## ReLiO2F4 (No. 113)
hybrid DFT (HSE06) results
calculated bandgap: 5.01 eV

## CoMnSmSi2 (No. 119)
DFT-PBEsol results
remark: 4f levels left out
calculated bandgap: 0.00 eV

## Mg2BaP2 (No. 164)
r2SCAN+rVV10 results
calculated bandgap: 1.45 eV

## TiReO4 (C2/m)
DFT (r2SCAN) results
calculated bandgap: 0.06 eV

## Bi2CsO3I (No. 160)
r2SCANh results
calculated bandgap: 3.61 eV

## chalcopyrite InAgTe2
hybrid DFT (HSE06) results
calculated bandgap: 0.95 eV
expt.: band gap 0.96 eV

## YAlO3 (Pnma)
DD-RSH-CAM with spin-orbit coupling results
calculated bandgap: 8.83 eV

## low-temperature tetragonal Ti2MgO4
DFT (r2SCAN) results
calculated bandgap: 0.11 eV

## Zn2SrP2 (No. 164)
hybrid DFT (HSE06) results
calculated bandgap: 1.47 eV
expt.: band gap 1.7 eV (powder, diffuse reflectance)

## In2AgAsTe2 (No. 119)
hybrid DFT (HSE06) results
calculated bandgap: 0.52 eV

## Al5Mo (No. 182)
DFT-PBE results
calculated bandgap: 0.00 eV

## ZrCuRbSe3 (No. 63)
DFT-PBE results
calculated bandgap: 0.27 eV
expt.: band gap 0.95 eV (diffuse reflectance)

## LiAlS2O8 (No. 143)
hybrid DFT (HSE06) results
calculated bandgap: 5.28 eV

## orthorhombic FeGdO3
DFT (r2SCAN) results
calculated bandgap: 1.67 eV
expt.: band gap 2.21 eV (powder, UV-vis absorption)

## NbRbCl3 (No. 194)
r2SCAN+rVV10 results
calculated bandgap: 1.28 eV

## LuCsF4 (No. 69)
DFT (r2SCAN) results
calculated bandgap: 6.83 eV